{"formula": "Rb2Ba4O5", "sg": "P-3m1", "xc": "r²SCAN+rVV10", "formation enthalpy [eV/atom]": -2.34}
{"formula": "PrNb3O9", "sg": "Pna2_1", "xc": "DFT (r2SCAN)", "formation enthalpy [eV/atom]": -3.11}
{"formula": "Na4Hf3Ti9N16", "sg": "Pm", "xc": "DFT (r2SCAN)", "formation enthalpy [eV/atom]": -1.61}
{"formula": "Y3O4", "sg": "Cmcm", "xc": "DFT (r2SCAN)", "formation enthalpy [eV/atom]": -3.55}
{"formula": "Sr4GeO6", "sg": "R-3c", "xc": "DFT (r2SCAN)", "formation enthalpy [eV/atom]": -2.74}
{"formula": "Sc2TaC2Br", "sg": "R-3m", "xc": "DFT (r2SCAN)", "formation enthalpy [eV/atom]": -0.90}
{"formula": "HfTa2C3", "sg": "P4/nmm", "xc": "DFT (r2SCAN)", "formation enthalpy [eV/atom]": -0.82}
{"formula": "Bi2O2SeCl", "sg": "P4/nmm", "xc": "r²SCAN+rVV10", "formation enthalpy [eV/atom]": -1.09}
{"formula": "Ti5Ge3", "sg": "P6_3/mcm", "xc": "DFT (r2SCAN)", "formation enthalpy [eV/atom]": -0.75, "measured": "formation enthalpy = -558.4 kJ/mol (powder, 298 K, Knudsen effusion mass spectrometry)"}
{"formula": "Ba5Ta24O63(BO3)", "sg": "P1", "xc": "DFT (r2SCAN)", "formation enthalpy [eV/atom]": -3.12}
{"formula": "Ni3PbSn", "sg": "Pnma", "xc": "DFT (r2SCAN)", "formation enthalpy [eV/atom]": -0.04}
{"formula": "La3Lu2Al3O12", "sg": "Ia-3d", "xc": "DFT (r2SCAN)", "formation enthalpy [eV/atom]": -3.64}